Calculations on Ti2NbAg4Au2In (No. 123) with r²SCAN yield a D_calc of 10.57 g/cc, a signed distance to the hull of all other phases (positive above) of 67 meV per atom and a DOS(E_F) of 0.61 per eV per atom.
When TiPt8 (I4/mmm) is measured, the volume is 14.96 Å³/atom (diffraction). Calculations on TiPt8 (No. 139) with r²SCAN yield an average volume per atom of 15.2 A^3/atom.
Calculations on HoScZn (No. 62) with GGA-PBEsol yield a ΔE_f of -0.24 eV/atom.
With GGA-PBEsol, we obtain for SrScSi (No. 129) a D_calc of 3.38 g/cc, a signed distance to the hull of all other phases (positive above) of 99 meV per atom and a DOS(E_F) of 1.12 per eV per atom.
With HSE06, we obtain for Gd3ScO6 (No. 36) a calculated E_g (direct) of 5.23 eV.
With r2SCAN+rVV10, we obtain for Sr4Bi3I (No. 229) a calculated E_g of 0.00 eV.
Calculations on the (021) surface of Na2BiSbSe4 (No. 14) with r²SCAN (remark: perhaps lowered by a distortion) yield a specific surface energy of 0.29 J/m^2.
Calculations on TiSi2N4 (No. 11) (temperature: 300) with Boltzmann equation in PET-MAD, on a structure that the potential relaxed and DFT didn't yield a relative coherence contribution to the lattice thermal conductivity at 300 K (BTE, machine-learned potential) of 1.00 %, a relative contribution of four-phonon processes to the scattering of heat-carrying modes at 300 K, from the Boltzmann transport equation with a machine-learned potential of 3.0 %, a MLIP-BTE mean free path Λ_50 at 50% thermal conductivity accumulation at 300 K of 51.6 nm, a κ_lat (a axis, 300 K, MLIP-BTE) of 30.27 W/(m K), a BTE-calculated LTC along the b axis at 300 K using a machine-learning force field (MLFF) of 79.23 W/(m K) and a lattice thermal conductivity κ_L in the c direction at 300 K from the phonon BTE with a machine learning interatomic potential of 22.44 W/(m K).
Calculations on LiBa2UO4N (No. 123) with r²SCAN yield a ΔE_f of -2.68 eV/atom.
With r2SCAN+rVV10, we obtain for InSiPS (No. 31) an average volume per atom of 20.7 A^3/atom.
Calculations on L21 Fe2TaGa (no spin) with r²SCAN yield an average volume per atom of 12.6 A^3/atom.
With r2SCAN+D4, we obtain for Li3Se4 (P-6m2) an average volume per atom of 20.7 A^3/atom.
With r²SCAN, we obtain for CaIn4Sn4 (No. 139) a D_calc of 6.62 g/cc, a signed distance to the hull of all other phases (positive above) of 132 meV per atom, a cohesive energy of 2.79 eV/atom and a DOS(E_F) of 0.41 per eV per atom.
Calculations on Sn2Se3 (No. 62) with r2SCAN+rVV10 yield a net magnetization of 0.00 μ_B/atom.
With r²SCAN, we obtain for the (001) surface of MnBeB3 (No. 11) (no spin) a specific surface energy of 2.35 J/m^2.
Calculations on TaW3B4 (No. 44) with r²SCAN yield a net magnetization of 0.00 μ_B/atom.
With r2SCAN+rVV10, we obtain for the (010) surface of Rb2SnCl2F2 (No. 62) a specific surface energy of 0.17 J/m^2.
With r²SCAN, we obtain for the (100) surface of Pt3Cu2In3 (No. 63) a specific surface energy of 1.16 J/m^2.
Calculations on Ca16Si14BAsN32 (P2) with HSE06 yield a calculated E_g of 5.10 eV.
With r²SCAN, we obtain for Pd2CuZn2Al (Pmc21) an intermediate principal plasma energy normalized to the largest of 0.98, a solar absorptance α_s (flat surface) of 21 %, a visible light transmission (VLT) at 10 nm film thickness of 60 %, a plasmonic FOM (−Re ε/Im ε) at 800 nm of 4.42, a R(800 nm) of 92 % and a reflectance contrast between polarisations at 800 nm of 0 points.
With r²SCAN, we obtain for the (20-21) surface of Ta2N (P-31m) a specific surface energy of 2.95 J/m^2.
With r2SCAN+U, we obtain for the (11-1) surface of Cu2Ta4O11 (No. 15) a specific surface energy of 1.14 J/m^2.
Calculations on Ti3Se4 (No. 176) with r2SCAN+D4 (remark: the magnetic order is undecided) yield a largest local moment of 0.24 Bohr magnetons, a magnetization of 0.00 T, an abs(P(E_F)) of 3 % and an E(lowest non-FM order) − E(FM) of 0.0 meV per magnetic atom.
Calculations on LiCu2PSe4 (No. 82) with r²SCAN yield a ΔE_f of -0.42 eV/atom.
With r²SCAN, we obtain for B2P2O7F2 (No. 1) a ΔE_f of -2.56 eV/atom.
Calculations on MnB4 (Immm) with Meep, on r2SCAN yield a wire-grid polarisation extinction ratio for 365 nm light of 48.1 dB and a transmission of the wire grid at 365 nm of 60 %.
With Boltzmann equation in PET-MAD, on a structure that the potential relaxed and DFT didn't, we obtain for Ru2NbIn (Fm-3m) (temperature: 300) an avg. phonon linewidth/frequency (300 K, BTE, ML potential) of 0.38 %, a relative coherence contribution to the lattice thermal conductivity at 300 K (BTE, machine-learned potential) of 0.98 %, a relative contribution of four-phonon processes to the scattering of heat-carrying modes at 300 K, from the Boltzmann transport equation with a machine-learned potential of 10.1 % and a MLIP-BTE mean free path Λ_50 at 50% thermal conductivity accumulation at 300 K of 28.5 nm.
Calculations on BaYInWO6 (No. 160) with r²SCAN yield a ΔE_f of -2.73 eV/atom.
With ensemble Monte Carlo (on r2SCAN's valleys corrected by HSE06), we obtain for BeZnSn2As4 (I-4) an electron drift velocity reduction from E_peak to 2E_peak of 11 %, an electron peak velocity v_peak of 1.01 10⁷ cm/s, a field E at which electron v_d reaches 90% of v_max of 6.0 kV/cm, a Monte Carlo electron mobility along the field of 4600 cm2/V·s, an average carrier energy for electrons under a 100 kV/cm applied field of 0.398 eV and a mean electron velocity over the first 50 nm of travel (E = 100 kV/cm) of 1.77 10⁷ cm/s.
Calculations on Mg5Ag2P4 (No. 121) with HSE06 yield a calculated E_g (direct) of 1.77 eV.
Calculations on BaMg2Te3 (Cmcm) with r²SCAN yield a calculated E_g (direct) of 2.05 eV.
With Boltzmann equation in r2SCAN, we obtain for Ga3Al5O12 (No. 146) (temperature: 300) a r2SCAN BTE lattice thermal conductivity at 300 K, averaged over x, y and z of 15.54 W/(m K), a minimum over directions of the r2SCAN lattice thermal conductivity (LTC) at 300 K of 14.4 W/(m K), a ratio of κ_L in the most conductive direction to that in the least conductive at 300 K (Boltzmann transport, r²SCAN) of 1.24, a r2SCAN BTE mode-averaged phonon linewidth normalized by frequency at 300 K of 1.14 % and a fractional contribution of intermode tunnelling to κ_ph at T = 300 K from the phonon Boltzmann equation in r2SCAN of 4.61 %.